{"formula": "Al5P2As2Sb", "sg": "#160", "xc": "DFT (PBEsol)", "shear modulus (Hill average) [GPa]": 38.78, "Young's modulus (Hill average) [GPa]": 98.65, "elastic constant C11 [GPa]": 130.9, "elastic constant C12 [GPa]": 45.58, "elastic constant C13 [GPa]": 38.43}
{"formula": "Ba2LaTaO6", "sg": "#12", "xc": "DFT (PBEsol)", "calculated smallest direct gap [eV]": 3.719}
{"formula": "Mg2Zn2S3Te", "sg": "#156", "case": "under an applied pressure of 6 GPa", "xc": "DFT (r2SCAN)", "remark": "without LO-TO splitting", "top optical phonon [cm-1]": 447}
{"formula": "ScB3N4", "sg": "#215", "xc": "DFT (PBEsol)", "Poisson's ratio (Hill average)": 0.380, "longitudinal speed of sound in a polycrystal [km/s]": 10.11, "transverse speed of sound in a polycrystal [km/s]": 4.442, "elastic Debye temperature [K]": 754.8}
{"formula": "Ge5Si2C", "sg": "#35", "case": "under an applied pressure of 8 GPa", "xc": "SCAN+rVV10", "density of states within about 0.2 eV of the Fermi level [states/eV per atom]": 0.045}
{"formula": "Hf2NbSe6", "sg": "#148", "xc": "rVV10", "bulk modulus [GPa]": 38}
{"formula": "AuAlS2", "sg": "#15", "xc": "PET-OMat-S (machine-learned potential)", "shear modulus (Hill average) [GPa]": 34.94, "Young's modulus (Hill average) [GPa]": 90.25, "Poisson's ratio (Hill average)": 0.292, "longitudinal speed of sound in a polycrystal [km/s]": 4.393, "transverse speed of sound in a polycrystal [km/s]": 2.382, "elastic Debye temperature [K]": 294.4}
{"formula": "CuAgZnGeS4", "sg": "#82", "xc": "DFT (r2SCAN)", "energy of formation [eV/atom]": -0.5}
{"formula": "InAl3PSb3", "sg": "#25", "xc": "DFT (PBEsol)", "mean electron mass [m_e]": 0.10}
{"formula": "Hg2SnTe2Se2", "sg": "P2", "case": "at 6 GPa", "xc": "DFT (r2SCAN)", "remark": "without LO-TO splitting", "top optical phonon [cm-1]": 226}
{"formula": "HgTe", "sg": "#216", "xc": "PET-OMat-S (machine-learned potential)", "remark": "without LO-TO splitting", "top optical phonon [cm-1]": 102, "experiment": "HgTe (zinc blende, F-43m): highest zone-centre phonon 116 cm⁻¹ (film, 1.5 K, resonant Raman scattering)"}
{"formula": "Ga3Al2N2As3", "sg": "R3m", "case": "on the lattice of Ga3Al2N2P3", "xc": "DFT (PBEsol)", "density of states within about 0.2 eV of the Fermi level [states/eV per atom]": 0.099}